DFT results

Q: What does HSE06+D3 give for Pb2ZrO6 [P-31m]?
A: The calculated Eg is 2.2 eV.

Q: What does r²SCAN+U give for ZnMn3O4 [P3m1]?
A: The net magnetization is 0.0 Bohr magnetons per atom.

Q: What does r²SCAN+rVV10 give for LaZnNS [P3m1]?
A: The calculated Eg is 2.3 eV.

Q: What does DFT (PBE) give for Sr2Zn2As3 [C2/m]?
A: The mean atomic volume is 24 A^3/atom.
Experimentally, it has a volume of 23.86 Å³/atom (173 K, diffraction).

Task: estimate the DFT (r2SCAN) result for KFeTi2O6 [Amm2].
Answer: net magnetization 0.0 Bohr magnetons per atom

Q: What does DFT (r2SCAN) give for CoPtBe2 [I4/mmm]?
A: The bulk modulus is 223 GPa.

Q: What does DFT (r2SCAN) give for ScNbO4 [P-1]?
A: The net magnetization is 0.0 Bohr magnetons per atom.

Q: What does DFT (r2SCAN) give for BaAuAs [I41md]?
A: The mean atomic volume is 27 A^3/atom.

Q: What does hybrid DFT (HSE06) give for YF3 [P-3m1]?
A: The calculated Eg is 9.8 eV.

Q: What does r²SCAN+rVV10 give for ZrSnMo2S6 [P6322]?
A: The calculated Eg is 0.3 eV.

Task: estimate the PBE0 result for BaSr2F6 [I4/mmm].
Answer: mean atomic volume 17 A^3/atom

Task: estimate the DFT (r2SCAN) result for RbHoCl4 [P2/c].
Answer: ρ_calc 3.15 g/cm^3 and E_compound − E_competing phases 34 meV atom⁻¹

Q: What does DFT (r2SCAN) give for LiEuAlF6 [F-43m]?
A: The mean atomic volume is 12 A^3/atom.

Task: estimate the DFT (r2SCAN) result for IrZnAl2 [P42/mnm].
Answer: heat of formation -0.6 eV/atom

Q: What does hybrid DFT (HSE06) give for SrI2 [P-3m1]?
A: The calculated Eg is 4.6 eV.

Task: estimate the DFT (PBE) result for Lu2Ni6B [Fm-3m].
Answer: net magnetization 0.0 Bohr magnetons per atom